Calculated properties

claudetite (As₂O₃) | r²SCANh | ΔE_f: -1.3 eV atom⁻¹; vs experiment: formation enthalpy -654.7 kJ/mol (298.15 K, critical compilation of thermochemical measurements)
foordite (SnNb₂O₆) | HSE06 | ΔE_f: -2.4 eV atom⁻¹
monoclinic Ba₂V₄Te₃O₁₈ [#15] | revTPSS | ΔE_f: -2.1 eV atom⁻¹
hexagonal Mn₃Sn [#194] | r²SCAN+rVV10 | ΔE_f: -0.1 eV atom⁻¹
KV4O10 [Cmcm] | HSE06+D3 | ΔE_f: -2.4 eV atom⁻¹
antifluorite Mg₂Pb | vdW-DF-cx | ΔE_f: -0.1 eV atom⁻¹; vs experiment: formation enthalpy -50.1 kJ/mol (CaF2 type (C1), 298 K)
tetragonal ErAu₂ [#139] | rev-vdW-DF2 | ΔE_f: -0.9 eV atom⁻¹
Tl2Cu2SnS4 [Ibam] | r2SCAN | ΔE_f: -0.4 eV atom⁻¹
monoclinic MnPS₃ [#12] | r²SCAN+D4 | ΔE_f: -0.7 eV atom⁻¹
tetragonal BaCuSeF [#129] | BLYP | ΔE_f: -2.1 eV atom⁻¹
monoclinic Ti₃O₅(OH)₂ [#12] | r2SCAN | ΔE_f: -2.7 eV atom⁻¹
monoclinic Ba₆SbB₃S₁₂ [#14] | PBE0 | ΔE_f: -1.6 eV atom⁻¹
monoclinic NiP₂ [#15] | rev-vdW-DF2 | ΔE_f: -0.4 eV atom⁻¹; vs experiment: formation enthalpy -129.3 kJ/mol, or -0.4467 eV/atom (298 K, relative to white phosphorus)
D022 VNi₃ [#139] | OFR2 | ΔE_f: -0.3 eV atom⁻¹
tetragonal KBH₄ | rVV10 | ΔE_f: -0.5 eV atom⁻¹; vs experiment: KBH4 (Fm-3m): formation enthalpy -227.4 kJ/mol (298 K)
D022 TaPd₃ [#139] | PBE | ΔE_f: -0.5 eV atom⁻¹; vs experiment: formation enthalpy -144.4 kJ/mol (direct synthesis calorimetry at 1473 K)
orthorhombic NaIn(TeO₃)₂ [#61] | r2SCAN | ΔE_f: -1.5 eV atom⁻¹
ThRh3 [Pm-3m] | optB88-vdW | ΔE_f: -0.7 eV atom⁻¹; vs experiment: formation enthalpy -321.7 kJ/mol (cubic, 298 K)
cubic Ce₃Pd₃Bi₄ [#220] | r²SCAN, corrected for spin-orbit coupling | ΔE_f: -0.9 eV atom⁻¹
NaCl-type LaSe | BEEF-vdW | ΔE_f: -2.0 eV atom⁻¹; vs experiment: formation enthalpy -405 kJ/mol (cubic, 298 K)
orthorhombic PrPt [#62] | vdW-DF3-opt2 | ΔE_f: -1.1 eV atom⁻¹; vs experiment: PrPt (Cmcm): formation enthalpy -206.9 kJ/mol (298 K, high temperature calorimetry)
KF [Fm-3m] | PBE | ΔE_f: -2.7 eV atom⁻¹; vs experiment: formation enthalpy -134.5 kcal/mol (298 K)
zinc blende AlN | PBE+D3 | ΔE_f: -1.4 eV atom⁻¹; vs experiment: AlN (hexagonal, P63mc): formation enthalpy -318 kJ/mol (298.15 K)
tetragonal ZnIn₂Te₄ [#82] | rVV10 | ΔE_f: -0.3 eV atom⁻¹